DFT results

DFT-r2SCAN predicts that β-zirconium monosilicide [#63] has a volume of 17.6 A^3/atom. Measurements on ZrSi (Cmcm) find a volume of 17.49 Å³/atom (diffraction).
optB88-vdW gives Rb2InScS4 [#164] a volume of 25.2 A^3/atom.
Stillinger-Weber (force field) predicts that Zn5S4Se [R3m] has a volume of 20.4 A^3/atom.
PET-MAD-S 1.6 (machine-learned potential) predicts that BaB2SiSe6 [#1] has a volume of 22.8 A^3/atom.
PBEsol+D3(BJ) predicts that GaBi [Fm-3m] has a volume of 24.4 A^3/atom.
DFT-HSE06 predicts that HfNb3P4 [#221] has a volume of 16.4 A^3/atom.
DFT-PBEsol predicts that GaAl2P3 [#156] has a volume of 20.3 A^3/atom.
BEEF-vdW gives Hf8Ga2SiGe [P422] a volume of 19.5 A^3/atom.
SCAN+rVV10 gives LiZnBiF6 [#143] a volume of 11.2 A^3/atom.
DFT-PBEsol predicts that NaK2F3 [#139] has a volume of 16.9 A^3/atom.
optB86b-vdW gives NbZn2Mg [P4/mmm] a volume of 16.1 A^3/atom.
optB86b-vdW gives MgZrPdAg [#216] a volume of 18.0 A^3/atom.